ordered W0.5Mo0.5Se2, atomically thin sheet | r2SCAN (remark: doubtful: the gap is so narrow that the bands may be crossed or inverted) | calculated Eg (direct): 0.103 eV
zinc-blende SiC, -2% (001) biaxial strain | PBE+D3(BJ) | calculated Eg (direct): 4.534 eV; vs expt.: unstrained SiC (3C, F-43m): smallest direct gap = 6.0 eV (298 K)
CO2 (space group P3221) | HSEsol | calculated Eg (direct): 8.555 eV
MgZnO2 (space group R3m), +1.5% biaxial strain in the (0001) plane | GW (G0W0 from PBEsol) | calculated Eg (direct): 3.166 eV; vs expt.: MgZnO2 (alloy, P63mc): band gap = 4.5 eV (film)
MgCdSiGeO6 (space group R3) | PBE | calculated Eg (direct): 2.873 eV
Sn2ZrS6 (space group P-3m1) | RPBE | calculated Eg (direct): 1.533 eV
ordered Mg0.125Zn0.875Te (space group Pm) | PBE | calculated Eg (direct): 1.334 eV
ordered Sn0.125Si0.875 (space group Amm2) | WC (remark: doubtful: the gap is so narrow that the bands may be crossed or inverted) | calculated Eg (direct): 0.244 eV